How well do first-principles methods describe C8H18Br4Si2 (P-1)?

Volume: calculated: r²SCAN+rVV10 12.08 Å³/atom | measured: 12.40 Å³/atom (293 K, diffraction)